Simulation summary

When Ga1 N4 Y3 (P-43m) is calculated with r2SCAN, the volume is 16.4 Å³/atom.

Experimentally, unstrained Pd (Fm-3m) has a volume of 14.75 Å³/atom (diffraction). When Pd (Fm-3m) (-2% biaxial strain in the (001) plane) is calculated with LAK, the volume is 16.2 Å³/atom.

In experiments on unstrained CsPbF3 (Pm-3m), the volume is 21.77 Å³/atom (diffraction). We ran CHGNet 0.3.0+D3(BJ) (machine-learned potential) on cubic CsPbF3 (Pm-3m) (+0.5% uniaxial strain along [001]) and found that its volume is 23.1 Å³/atom.

When Al5P2As2Sb (R3m) is calculated with MACE-MPA-0+D3(BJ) (machine-learned potential), the volume is 22.6 Å³/atom.

We ran LDA on Pb1 S2 Zn1 (P3m1) and found that its volume is 21.9 Å³/atom.

In experiments on Ag3SbS3 (R3c) at ambient pressure, the volume is 21.94 Å³/atom (diffraction). When pyrargyrite (Ag3SbS3) (R3c) (at 2 GPa) is calculated with r2SCAN, the volume is 21.5 Å³/atom.

When unstrained NiFe (P4/mmm) is measured, the volume is 11.49 Å³/atom (diffraction). When tetrataenite (NiFe) (-1% biaxial strain in the (001) plane) is calculated with PBEsol, the volume is 10.7 Å³/atom.

Measurements on unstrained Li2 O3 Te1 (C2/m) find a volume of 27.53 Å³/atom (diffraction). When Li2 O3 Te1 (Cc) (+1% biaxial strain in the (100) plane) is calculated with LDA, the volume is 11.9 Å³/atom.

We ran PBE on As1 Ga1 In1 P1 (R3m) (+1% biaxial strain in the (0001) plane) and found that its volume is 25.5 Å³/atom.

We ran PBE on Ru2 Ta1 Ti1 (P4/mmm) and found that its volume is 15.3 Å³/atom.

In the lab, GaN (P63mc) shows a volume of 11.52 Å³/atom (diffraction). We ran PET-OMAD-S+D3(BJ) (machine-learned potential) on wurtzite GaN and found that its volume is 11.2 Å³/atom.

Experimentally, Fe1 Sb2 (Pnnm) has a volume of 20.32 Å³/atom (diffraction). We ran PET-OMat-S (machine-learned potential) on Fe1 Sb2 (Pa-3) and found that its volume is 22.1 Å³/atom.